{"formula": "chalcopyrite cadmium germanium arsenide", "xc": "r²SCAN+D4", "minimum energy spacing between the highest and second-highest valence bands near the band edge [eV]": 0.14, "lowest hole effective mass in any crystal direction [mₑ]": 0.09, "mh* along the heaviest direction [mₑ]": 0.35, "vertical energy spacing from the valence band edge to the next band below [eV]": 0.24, "average effective mass of the heavier carrier [mₑ]": 0.18, "electron vs. hole anisotropy contrast": 2.2, "expt.": "hole mass 0.3 m_e (chalcopyrite, 300 K)"}
{"formula": "orthorhombic LaIr2B2", "sg": "Fddd", "xc": "r²SCAN+rVV10", "largest principal plasma frequency [eV]": 4.50, "maximum-to-median ratio of the three principal plasma frequencies": 1.3}
{"formula": "hexagonal Mg2IrSi", "sg": "P6_3/mmc", "xc": "r²SCAN", "total magnetic moment per atom [Bohr magnetons per atom]": 0.0}
{"formula": "orthorhombic GeAsP", "sg": "Cmc2_1", "xc": "r²SCAN+rVV10, averaged at 300 K", "mean hole effective mass mh* [mₑ]": 0.77}
{"formula": "rhombohedral K4HgAs2", "sg": "R-3m", "xc": "r²SCAN+rVV10 with independent particles and r²SCAN+rVV10's gap, where absorption reaches 1 per μm", "remark": "by direct transitions alone, 0.71 eV above the indirect gap", "absorption onset (α = 1 μm⁻¹) [eV]": 1.78}
{"formula": "rhombohedral CsPt3Pb4", "sg": "R-3m", "xc": "r²SCAN", "ρ_calc [g/cm³]": 9.92, "energy relative to the most stable decomposition products [meV/atom]": 41, "cohesive energy Ec [eV atom⁻¹]": 3.92, "density of states at the Fermi level [per eV per atom]": 0.39}
{"formula": "tetragonal ZrNi2Al5", "sg": "I4/mmm", "xc": "r²SCAN", "electron-phonon resistivity at 300 K [uOhm cm]": 14}
{"formula": "tetragonal NaLiGa2S4", "sg": "I-4", "xc": "r²SCAN+rVV10", "compression modulus [GPa]": 44}
{"formula": "double perovskite Sr2MgUO6", "xc": "r²SCAN", "V/N [Å3/atom]": 14}
{"formula": "monoclinic InGa2Se3", "sg": "Cm", "case": "gap: HSE06, wavelength: 589, thickness: 500", "xc": "r²SCAN with spin-orbit coupling, by independent particles and with the shift to HSE06's gap", "upper limit of solar power conversion efficiency (PCE) for a 500 nm film with SOC included [%]": 15.7, "independent-particle electronic dielectric constant ε∞ with SOC": 7.34}
{"formula": "monoclinic SrSiN2", "sg": "P2_1/c", "xc": "HSE", "computed E_gap [eV]": 4.1, "expt.": "band gap 4.2 eV (powder, diffuse reflectance)"}
{"formula": "cubic CsK2P", "sg": "Fm-3m", "xc": "the Wannier-Mott model (on r²SCAN's masses and permittivity)", "exciton radius in the hydrogenic Wannier-Mott model [Å]": 11.0, "excitonic binding energy EB from the Mott–Wannier model [eV]": 0.112}
{"formula": "trigonal Y2SiCl2", "sg": "P-3m1", "xc": "r²SCAN+rVV10", "V/N [Å3/atom]": 26}
{"formula": "rock-salt titanium monocarbide", "sg": "Fm-3m", "xc": "linear response in PBEsol", "electron-phonon coupling constant λ": 0.20}
{"formula": "Sr2Ca3In2N3", "sg": "Cmmm", "xc": "r²SCAN+rVV10", "ΔHf [eV atom⁻¹]": -0.7}
{"formula": "Li8Ca3MgF16", "sg": "P4/nmm", "xc": "r²SCAN", "computed direct band gap [eV]": 7.52}